DFT results

## Ga2In3ScN6 (space group Cm)
SCAN results
m_e*: 0.14 m_e

## Sn2Pd2Eu (space group P4/nmm)
DFT-PBEsol results
remark: doubtful
DOS near E_F (about ±0.2 eV): 1.024 states/eV per atom
spin polarization near the Fermi level: 55.59 %

## ordered Sn0.375Ge0.375Si0.25 (space group P3m1), -1% biaxial strain in the (11-20) plane
DFT-PBEsol results
relative change in the (11-20) interplanar spacing: 0.688 %

## Zn4S3Se (space group P3m1), +2% uniaxial strain along [0001]
DFT-PBE results
computed direct gap E_g,dir: 1.681 eV

## Fe (space group Im-3m), +1.6% biaxial strain in the (001) plane
DFT (LDA) results
DOS near E_F (about ±0.2 eV): 1.040 states/eV per atom
average v_F: 4.120 10⁵ m/s
spin polarization near the Fermi level: 33.36 %
largest on-site spin moment: 1.972 μ_B
strain energy per atom: 5.497 meV/atom
average in-plane stress (tensile positive): 5.418 GPa
experimental value: unstrained Fe (bcc, Im-3m): ordered moment 2.22 μB (for Fe, polarised neutron diffraction)

## In3PAs2 (space group P3m1)
DFT (LDA) results
bulk modulus B: 63 GPa

## Pt2MoY (space group Amm2)
SevenNet-0 (machine-learned potential) results
remark: doubtful: it relaxed to a cell whose proportions differ from the given one's by over 8%; without LO-TO splitting
highest phonon wavenumber at q = 0 (without LO–TO splitting): 191 cm^-1

## Sn2Au2PdSb (space group P-4m2)
LDA+SOC results
DOS near E_F (about ±0.2 eV): 0.413 states/eV per atom

## ScGa3O6 (space group R-3), R-3 order with 50% unlike pairs
r2SCAN+D3(BJ) results
m_e*: 0.32 m_e

## PdTiGe (space group P-62m), -1.5% biaxial strain in the (0001) plane
SevenNet-0 (machine-learned potential) results
atomic volume: 15.8 Å³/atom
experimental value: unstrained PdTiGe (P-62m): volume 15.52 Å³/atom (293 K, diffraction)

## Si2GeSn (space group P3m1), +2.25% uniaxial strain along [11-20]
DFT (LDA) results
strain energy per atom: 4.398 meV/atom
tension-positive uniaxial stress: 2.579 GPa

## tetragonal PbO, -1.5% biaxial strain in the (001) plane
PET-OMat-S+D3(BJ) (machine-learned potential) results
atomic volume: 19.8 Å³/atom
experimental value: unstrained PbO (P4/nmm): volume 19.83 Å³/atom (295 K, diffraction)

## InGaAl2N4 (space group Cm), +0.8% biaxial strain in the (001) plane
PET-OMAD-S+D3(BJ) (machine-learned potential) results
atomic volume: 11.8 Å³/atom

## Au2GdCa4 (space group P-1)
PBE+U results
largest on-site spin moment: 7.120 μ_B

## Bi2MnY (space group I4/mmm)
DFT-PBE results
atomic volume: 26.1 Å³/atom

## SnGe5N8 (space group R-3m), at 2 GPa
DFT-PBEsol results
computed direct gap E_g,dir: 1.681 eV

## CdPdY (space group F-43m)
DFT (r2SCAN) results
minimum optical phonon frequency ω_min at the Γ point (imaginary modes negative): 114.7 cm^-1

## ordered Zn2Ge0.5Si0.5O4 (space group I-4)
rigid-ion Morse (force field) results
C44: 69.07 GPa
Poisson's ratio (Voigt–Reuss–Hill average): 0.363
polycrystalline longitudinal sound velocity: 6.218 km s⁻¹
transverse acoustic velocity v_T in polycrystalline form: 2.884 km s⁻¹
Debye temperature derived from elastic moduli: 425.9 K

## H2TaNbO6 (space group R3)
DFT-PBE results
formation enthalpy: -1.95 eV atom⁻¹

## Hf4ZnSi (space group I422), +2% uniaxial strain along [110]
PET-OMAD-S (machine-learned potential) results
strain energy per atom: 3.214 meV/atom
tension-positive uniaxial stress: 2.747 GPa

## CoB (space group Pnma)
SCAN results
remark: doubtful
DOS near E_F (about ±0.2 eV): 0.168 states/eV per atom

## ScLa3O6 (space group P3m1)
SevenNet-0 (machine-learned potential) results
formation enthalpy: -3.39 eV atom⁻¹

## PdAgCu2 (space group P4/mmm), -1.5% biaxial strain in the (001) plane
DFT-PBEsol results
a-axis length: 3.875 Å
unit-cell parameter c: 3.576 Å
density: 10.56 g/cc
average nearest-neighbor distance: 2.636 Å
shortest Cu–neighbor distance in the first coordination shell: 2.636 Å
largest Cu–ligand distance in the first coordination shell: 2.740 Å

## Ti2LaKO6 (space group Amm2), +2% uniaxial strain along [001]
MACE-MPA-0+D3(BJ) (machine-learned potential) results
remark: doubtful
strain energy per atom: 3.243 meV/atom
tension-positive uniaxial stress: 3.896 GPa